First-principles data

## WC-type NbN in P-6m2
r²SCAN results
volume: 10.9 Å³ per atom
experiment: volume = 10.44 Å³/atom (diffraction)

## Ru3IrO8 in Immm
r²SCAN results
formation energy: -1.14 eV per atom

## Ca3Pd7As4 in C2/m
r²SCAN results
shear modulus: 39 GPa
Young's modulus: 105 GPa

## Fe7Al12 in P-1, (101) surface
PBEsol results
surface energy: 2.03 J/m²

## scheelite strontium tungstate in I41/a
G0W0@r²SCAN results
calculated excess of the least direct gap over the band gap by G0W0, before the exciton: 0.00 eV

## La2CCl in R-3m
r²SCAN+rVV10 results
bulk modulus: 71 GPa

## Li2InAlS4 in I-4, (112) surface
r²SCAN results
surface energy: 0.73 J/m²

## Th2C2Bi in C2/c
r²SCAN results
shear modulus: 39 GPa
Young's modulus: 102 GPa